We ran DFT (r2SCAN) on AlCo2Mn2SrGe2Si (P4mm) and found that its computed VBM–CBM gap is 0.00 eV.

We ran DFT (r2SCAN) on ZrGe3 (Pmma) and found that its computed VBM–CBM gap is 0.00 eV.

We ran DFT (r2SCAN) on Mn2Ge (Fm-3m) and found that its computed VBM–CBM gap is 0.23 eV.

As measured, Al2SrO4 (P21) has a band gap of 6.5 eV. We ran DFT (r2SCAN) on hexagonal Al2SrO4 (P63) and found that its computed VBM–CBM gap is 4.80 eV.

We ran r²SCANh on VSbO4 (I41md) and found that its computed VBM–CBM gap is 1.45 eV.

We ran r²SCAN+rVV10 on LaCa3As3 (R3c) and found that its computed VBM–CBM gap is 0.85 eV.

When phase II Na2SO4 is calculated with hybrid DFT (HSE06), the computed VBM–CBM gap is 7.19 eV.

When CsCoO2 (P212121) is calculated with hybrid DFT (HSE06), the computed VBM–CBM gap is 3.32 eV.

When ZnMn2SiS5 (P21) is calculated with r²SCAN+rVV10, the computed VBM–CBM gap is 2.53 eV.

We ran DFT (r2SCAN) on Mn2NbC2 (R-3m) and found that its computed VBM–CBM gap is 0.00 eV.

When Cd3Se2S (Cc) is calculated with HSE06+D3, the computed VBM–CBM gap is 1.75 eV.

When Sb2B3N3Te3 (P321) is calculated with hybrid DFT (HSE06), the computed VBM–CBM gap is 0.91 eV.

When Bi3InZn3 (P3) is calculated with r²SCAN+rVV10, the computed VBM–CBM gap is 0.00 eV.

We ran hybrid DFT (HSE06) on Mg3B6C8 (P21/c) and found that its computed VBM–CBM gap is 1.35 eV.

We ran r²SCAN+rVV10 on MoYSe3 (P21/c) (non-spin-polarized) and found that its computed VBM–CBM gap is 0.48 eV.

We ran hybrid DFT (HSE06) on BiSe2 (C2/m) and found that its computed VBM–CBM gap is 1.24 eV.

When Sr2YCrO5 (P-421m) is calculated with r²SCAN+U, the computed VBM–CBM gap is 2.94 eV.

When CuFe2Hf5 (Cmcm) is calculated with DFT (r2SCAN), the computed VBM–CBM gap is 0.00 eV.

When MgCN2 (I-42d) is calculated with r²SCAN+rVV10, the computed VBM–CBM gap is 4.59 eV.

When Sr3MgTcO6 (R-3c) is calculated with hybrid DFT (HSE06), the computed VBM–CBM gap is 3.35 eV.

We ran hybrid DFT (HSE06) on AlLiH4 (Pnma) and found that its computed VBM–CBM gap is 5.84 eV.

We ran r²SCANh on TaTi2GaO8 (P2/c) and found that its computed VBM–CBM gap is 4.45 eV.

When Bi2Pa2NpHfO12 (Cm) is calculated with hybrid DFT (HSE06), the computed VBM–CBM gap is 3.44 eV.

When Bi3Ag3NiSc (P3m1) is calculated with r²SCAN+rVV10, the computed VBM–CBM gap is 0.00 eV.